First-principles data

* wurtzite copper monochloride: GGA-PBE volume per atom 20.1 Å³/atom; vs experiment: volume 21.25 Å³/atom (diffraction)
* Ga6 Ta1 Y1 (I4mm, No. 107): PET-MAD-S 1.6 (machine-learned potential) (remark: doubtful: it relaxed to a cell whose proportions differ from the given one's by over 8%) volume per atom 17.9 Å³/atom
* ordered Hf0.5Zr0.5O2 (Cmmm, No. 65): GGA-PBE volume per atom 12.9 Å³/atom
* 4H-Ag (P63/mmc): PET-OMAD-S (machine-learned potential) volume per atom 16.6 Å³/atom; vs experiment: volume 18.04 Å³/atom (diffraction)
* ordered In0.375Ga0.375Al0.25P (C2, No. 5): PET-OMat-S (machine-learned potential) volume per atom 22.8 Å³/atom
* ordered Ba0.25Sr0.75Pb (Cm, No. 8): GGA-PBE volume per atom 38.7 Å³/atom
* ordered Hf0.5Ti0.5SiO4 (Imm2, No. 44): GGA-PBEsol volume per atom 9.6 Å³/atom
* ordered Na0.25Li0.75NbO3 (R3, No. 146): GGA-PBEsol volume per atom 10.9 Å³/atom